Simulation summary

formula; symmetry; measured; theory; result
Al1 Ru2 Ta1; P4/mmm; -; DFT (r2SCAN); bulk modulus 255 GPa
B1 Hf1 Si1 Zr1; P4/mmm; -; MACE-MPA-0 (machine-learned potential); bulk modulus 142 GPa
zinc-blende boron phosphide; -; BP (F-43m): smallest direct gap 4.25 eV (film, photo- and electroreflectance); PBE0@PBE; calculated smallest direct gap 4.982 eV
A15 V3Ir; Pm-3n; -; DFT (PBEsol); density of states within about 0.2 eV of the Fermi level 0.657 states/eV per atom